* C15 ZrZn2: DFT-r2SCAN (remark: doubtful) mean free path le of conduction electrons at 300 K 1.465 nm
* rock-salt titanium monocarbide (space group Fm-3m, No. 225), [111] axis strained uniaxially by -1%: DFT-PBEsol average volume per atom 9.8 Å3/atom; vs lab value: unstrained TiC (Fm-3m): volume 10.13 Å³/atom (diffraction)
* B2 MgAg: DFT-r2SCAN density of states within about 0.2 eV of the Fermi energy 0.261 states/eV per atom, average vF 13.36 10⁵ m/s
* CdZnS2 (space group P-4m2, No. 115): DFT-PBE electron effective mass 0.14 m0
* InAl2P2As (space group P3m1, No. 156), same cell size and shape as InGa2P2As: revPBE+D3(BJ) calculated smallest direct gap 1.744 eV
* MgZnO2 (space group R3m, No. 160): DFT-PBEsol ΔEf -2.09 eV/atom
* barium monosilicide (space group Cmcm, No. 63), same cell size and shape as SrSi: DFT-PBE (remark: doubtful) density of states within about 0.2 eV of the Fermi energy 0.238 states/eV per atom
* rutile rhodium dioxide: DFT-PBE density of states within about 0.2 eV of the Fermi energy 0.654 states/eV per atom